HfZrTi2O8 [Pm]
functional: WC
computed VBM–CBM gap: 2.00 eV

GaTe (gallium telluride), 2D sheet
functional: DFT (PBE)
a-axis length: 4.128 Å
average nearest-neighbor distance ⟨dNN⟩: 2.589 Å
height difference Δz between the highest and lowest atoms: 5.025 Å

Sn2GeSi [Pmm2], -2% biaxial strain in the (001) plane
functional: PET-OMat-S (machine-learned potential)
remark: without LO-TO splitting
ω_max(Γ): 330 cm-1

rhombohedral PdAuAgCd [#166], 5 GPa
functional: DFT (r2SCAN)
density of electronic states g(E) within roughly 0.2 eV on either side of the Fermi level: 0.317 states/eV per atom

InS (indium monosulfide), 2D sheet, uniaxial strain εyy = -1.6%, y in-plane and ⊥ shortest lattice vector
functional: r2SCAN+D4
EA: 4.43 eV

trigonal InScN₂ [#156]
functional: GW (G0W0@PBE)
computed VBM–CBM gap: 2.12 eV

tetragonal Ba₂TiSnO₆ [#123], (110) biaxial strain, ε∥ = +3%, ε⊥ = 0
functional: DFT (PBEsol)
average nearest-neighbor distance ⟨dNN⟩: 2.206 Å
minimum first-shell distance around Sn: 2.086 Å
maximum distance from Sn to its first-shell neighbors: 2.144 Å

SiGe [Pmma], -2.4% uniaxial strain along [001]
functional: PET-MAD-S 1.6 (machine-learned potential)
mean atomic volume: 21.2 Å3/atom

C15 NaPt₂, 2.5 GPa
functional: MACE-MPA-0 (machine-learned potential)
mean atomic volume: 17.5 Å3/atom
experiment: NaPt2 (Fd-3m) at ambient pressure: volume = 17.45 Å³/atom (diffraction)

monoclinic CdZn₃Se₂Te₂ [#6], 1.5 GPa
functional: DFT (LDA)
mean atomic volume: 25.0 Å3/atom

trigonal Ti₄V₂CN [#164]
functional: SevenNet-0 (machine-learned potential)
lowest q = 0 optical phonon frequency ν_opt (minus sign if imaginary): 46.43 cm-1

trigonal BaSrNi₆ [#156]
functional: DFT (PBE)
E_form: 0.30 eV atom⁻¹

CdZnO2 [Pmc21]
functional: PW91
remark: doubtful: the gap is so narrow that the bands may be crossed or inverted
computed VBM–CBM gap: 0.10 eV

trigonal In₃NSb₂ [#156]
functional: PET-MAD-S 1.6 (machine-learned potential)
E_form: 0.14 eV atom⁻¹

rhombohedral NaSbTe₂ [#166]
functional: HSE06@PBE
computed VBM–CBM gap: 1.18 eV
experiment: NaSbTe2 (alloy, Fm-3m): band gap = 0.47 eV

orthorhombic ZrPtSi [#62], (001) biaxial strain, ε∥ = +3%, ε⊥ = 0
functional: DFT (PBEsol)
lowest q = 0 optical phonon frequency ν_opt (minus sign if imaginary): 65.34 cm-1

orthorhombic Si₂C₃ [#74]
functional: DFT (PBEsol)
a-axis length: 2.578 Å
lattice parameter b: 2.945 Å
lattice parameter c: 24.45 Å
ρ: 3.300 g/cm^3
average nearest-neighbor distance ⟨dNN⟩: 1.685 Å
minimum first-shell distance around C: 1.533 Å

tetragonal HfGeO₄ (hafnium germanate) [#115]
functional: MACE-MPA-0 (machine-learned potential)
lowest q = 0 optical phonon frequency ν_opt (minus sign if imaginary): 36.80 cm-1

W2N [I41/amd]
functional: DFT (PBEsol)
ρ: 17.69 g/cm^3
average nearest-neighbor distance ⟨dNN⟩: 2.101 Å
a-axis length: 4.257 Å
lattice parameter c: 7.908 Å
average W-site bond length (3 nearest neighbors): 2.122 Å
experiment: W2N (cubic, Fm-3m): density = 17.7 g/cm³

rhombohedral Co₃PO₄F₃ [#146]
functional: MACE-MPA-0 (machine-learned potential)
remark: doubtful: it relaxed to a cell whose proportions differ from the given one's by over 8%
lowest q = 0 optical phonon frequency ν_opt (minus sign if imaginary): 60.10 cm-1

cubic BaTaO₃ [#221], biaxially strained by +1% in the (111) plane
functional: MACE-MPA-0 (machine-learned potential)
strain energy: 2.028 meV/atom
average in-plane stress (σxx + σyy)/2 (tensile > 0): 2.292 GPa

tetragonal PbSnF₂Cl₂ [#99]
functional: DFT (LDA)
remark: without LO-TO splitting
ω_max(Γ): 296 cm-1

Li2Fe4OF8 [Cc]
functional: PBE+U
E_form: -2.56 eV atom⁻¹

WTiO4 [Cmmm], -1% biaxial strain in the (010) plane
functional: DFT (r2SCAN)
remark: doubtful: it includes the strain energy of another functional's geometry
strain energy: -1.750 meV/atom

Ba2OI2 [Ibam]
functional: DFT (PBE)
remark: doubtful
direction-averaged hole mass mh (harmonic mean): 1.016 m0

rhombohedral Cd₃Mn₂Te₅ [#166]
functional: DFT (PBE)
remark: not the ground state; doubtful: it includes the strain energy of another functional's geometry
E_form: -0.22 eV atom⁻¹

H2InFeSe4 [Pm]
functional: DFT (PBEsol)
density of electronic states g(E) within roughly 0.4 eV on either side of the Fermi level: 0.411 states/eV per atom

tetragonal SrCaRuO₄ [#107]
functional: MACE-MPA-0 (machine-learned potential)
mean atomic volume: 13.4 Å3/atom

tetragonal K₃ZnH₅ [#140]
functional: PBE+D3(BJ)
computed lowest direct bandgap: 3.773 eV

hexagonal NbTaP₂ [#187], ε_[11̄00] = -1%, uniaxial
functional: PET-OMAD-S (machine-learned potential)
mean atomic volume: 15.4 Å3/atom

MgZn3O4 [Cm]
functional: PW91
computed lowest direct bandgap: 1.429 eV
experiment: Mg0.25Zn0.75O (alloy, wurtzite, P63mc): band gap = 3.8 eV (film, 300 K, optical absorption)

rutile-type nickel fluoride, ε_[110] = -0.8%, uniaxial
functional: PBEsol+U
net spin moment: 0.00 μB per atom